formula & space group & case & method & result & observed \\
\hline
CsVMo2O8 & P-3m1, #164 & P = 4 GPa & MACE-MPA-0 (machine-learned potential) & volume 17.9 Å³/atom & CsVMo2O8 (P-3m1) at ambient pressure: volume 18.45 Å³/atom (diffraction) \\
TiTa2Si6 & C222, #21 & - & LDA & energy of formation -0.63 eV/atom & - \\
KIn2CSb & P4mm, #99 & -1.5% equibiaxial strain in (001) & r2SCAN & computed band gap 0.00 eV & - \\
NiFe & Pm-3m, #221 & - & PBE & net moment 1.76 μB/atom & Fe0.5Ni0.5 (alloy, Fm-3m): saturation moment per atom 1.69 μB (experimental value quoted from Swartzendruber et al.) \\
beta-quartz SiO2 & - & (0001)-plane biaxial strain: +4.5%, cell clamped out of plane & PBEsol & energy relative to the unstrained cell 46.36 meV/atom; mean in-plane stress, positive in tension 11.68 GPa & - \\
Ta2NbMoCo8 & P3m1, #156 & - & PBEsol & net moment 0.42 μB/atom & - \\
SrAl4 & I4/mmm, #139 & (110)-plane biaxial strain: +3%, cell clamped out of plane & PBEsol & mean distance to the nearest neighbour 2.840 Å; shortest distance from Al to its first shell of neighbours 2.683 Å; longest distance from Al to its first shell of neighbours 2.719 Å & - \\
WMo2 & P-3m1, #164 & - & LDA & density of states within about 0.2 eV of the Fermi level 0.541 states/eV per atom; mean Fermi velocity 7.797 10⁵ m/s & - \\
LiPtGa2 & Fm-3m, #225 & - & PET-OMAD-S (machine-learned potential) & volume 14.1 Å³/atom & volume 13.87 Å³/atom (diffraction) \\
FePdAs2Se2 & P21, #4 & P = 2.5 GPa & PBE0 & computed smallest direct gap 2.012 eV & - \\
Al2PSb & P3m1 & -1% uniaxial strain along [11-20] & PBEsol & volume 24.5 Å³/atom & - \\
ZrO2 & P42/nmc & +1.2% uniaxial strain along [110] & LDA & energy relative to the unstrained cell 2.233 meV/atom; uniaxial stress, positive in tension 5.526 GPa & - \\